Task: estimate the DFT-PBE result for the (0001) surface plane of tellurium (Te) (P3121) (slab thickness = 4.0 Å).
Answer: theoretical energy band gap 0.00 eV
As measured, bulk Te (P3221) has a band gap of 0.33 eV.

Q: What does BLYP give for L11 NiCu (R-3m)?
A: The theoretical energy band gap is 0.00 eV.

Task: estimate the DFT-PBE result for CuPt-ordered GaP0.5As0.5.
Answer: theoretical energy band gap 0.67 eV
As measured, GaP0.5As0.5 (alloy, F-43m) has a band gap of 2.05 eV.

Q: What does DFT-HSE06 give for the (11-20) surface plane of SnGe2S3 (P3m1) (slab thickness = 5.8 Å)?
A: The theoretical energy band gap is 0.80 eV.